Calculations on the (10-17) surface of Sc5SeS4 [R-3m] with r2SCAN+rVV10 yield a surface energy per unit area of 0.97 J/m2.
Calculations on antiperovskite Fe3RhN [Pm-3m] with r2SCAN meta-GGA yield a ΔE$_{f}$ of -0.14 eV/atom.
With r2SCAN+rVV10, we obtain for the (100) surface of CsEuAsTe3 [P21/c] a surface energy per unit area of 0.24 J/m2.
With r2SCAN meta-GGA, we obtain for RhBO$_{3}$ [R$\bar{3}$c] a ΔE$_{f}$ of -1.76 eV/atom.
Calculations on ZnAl2Se4 [I-4] with HSE06 hybrid DFT yield a calculated minimum direct energy gap of 3.31 eV and a calculated E$_{g}$ (with SOC) of 3.17 eV. Experiment gives it a band gap of 3.52 eV (at 13 K, by optical spectroscopy, on a single crystal) and a band gap of 3.52 eV (13 K, optical energy gap).
With r2SCAN meta-GGA, we obtain for Pt5Al3 [Pbam] a modulus of rigidity (G) of 71 GPa and a Young's modulus of 193 GPa.
Calculations on ScTe [P63/mmc] with DFT (PBEsol) yield a modulus of rigidity (G) of 34 GPa and a Young's modulus of 87 GPa.
With r2SCAN meta-GGA, we obtain for ZrRu$_{3}$C [Pm$\bar{3}$m] a V/N of 13.5 Å^3/atom.